DFT results

Calculations on Ni3S4 (Fd-3m) with PBEsol yield an atomic volume of 14.4 Å³ per atom. As measured, Ni3S4 (Fd-3m) has a volume of 16.05 Å³/atom (diffraction).
Calculations on VPtAl (P6₃/mmc, no. 194) (spin polarisation off) with r2SCAN yield an atomic volume of 14.3 Å³ per atom.
Calculations on PbHgSSe (P3m1, no. 156) with HSEsol yield an atomic volume of 31.0 Å³ per atom.
With PBEsol, we obtain for ZnGa₂Po₄ (C2, no. 5) an atomic volume of 32.4 Å³ per atom.
Calculations on Ta2W3Mo2 (R-3m) (-1% biaxial strain in the (0001) plane) with HSE06 yield an atomic volume of 16.0 Å³ per atom.
Calculations on CaSnCl₄ (C2/m, no. 12) with rev-vdW-DF2 yield an atomic volume of 28.6 Å³ per atom.
Calculations on Ni₅AuIn₉ (P31m, no. 157) with PBEsol yield an atomic volume of 18.0 Å³ per atom.
With HSE06, we obtain for Nb₃Se₄ (P6₃/m, no. 176) an atomic volume of 21.6 Å³ per atom. As measured, it has a volume of 21.48 Å³/atom (diffraction).
With PBEsol, we obtain for UCo₂Ge₂ (P4/mmm, no. 123) an atomic volume of 15.1 Å³ per atom. Experiment gives UCo2Ge2 (I4/mmm) a volume of 15.81 Å³/atom (diffraction).
With optPBE-vdW, we obtain for Ta₂NbW₅ (Cmmm, no. 65) an atomic volume of 16.9 Å³ per atom.
With PET-OMAD-S (machine-learned potential), we obtain for TaMoN (P4/nmm, no. 129) (uniaxial strain ∥ [001]: +2%) an atomic volume of 12.3 Å³ per atom. When unstrained TaMoN (P4/nmm) is measured, the volume is 12.34 Å³/atom (diffraction).
With MACE-MPA-0 (machine-learned potential), we obtain for BaRhO₆Br (P312, no. 149) an atomic volume of 16.0 Å³ per atom.
With PET-OMat-S (machine-learned potential), we obtain for Ge₅MoRh₄ (P4/mmm, no. 123) an atomic volume of 14.7 Å³ per atom.
Calculations on Rh6ZnPt (Cmmm) with HSE03 yield an atomic volume of 13.7 Å³ per atom.
Calculations on MgHg7S4Se4 (P3m1) with r2SCAN yield an atomic volume of 27.5 Å³ per atom.
With r2SCAN, we obtain for Hf3Zr3PtSb2 (P-62m) an atomic volume of 21.5 Å³ per atom.
With r2SCAN, we obtain for SnGe₃O₈ (C2/m, no. 12) an atomic volume of 10.0 Å³ per atom.
Calculations on C₂H₂N₂S₂ (Pbca, no. 61) (at p = 4.5 GPa) with CHGNet 0.3.0+D3(BJ) (machine-learned potential) yield an atomic volume of 10.0 Å³ per atom. When C2H2N2S2 (Pbca) at ambient pressure is measured, the volume is 14.53 Å³/atom (296 K, diffraction).
With WC, we obtain for YLuN₂ (P3̄m1, no. 164) (under biaxial strain of +1.2% in the (0001) plane) an atomic volume of 14.0 Å³ per atom.
Calculations on Ru2TiNiAl4 (P4mm) with PBEsol yield an atomic volume of 13.5 Å³ per atom.
Calculations on MgZnHg₂SeTe₃ (Amm2, no. 38) with r2SCAN yield an atomic volume of 31.4 Å³ per atom.
Calculations on MgHg₃S₂Se₂ (R3m, no. 160) with MACE-MPA-0 (machine-learned potential) yield an atomic volume of 28.0 Å³ per atom.
With SOGGA, we obtain for Ti₆In₂N (P3̄m1, no. 164) an atomic volume of 15.7 Å³ per atom.
Calculations on Ti₂Ta₂Nb₂C₃ (C2/m, no. 12) (under biaxial strain of +1.5% in the (001) plane) with PBEsol yield an atomic volume of 13.6 Å³ per atom.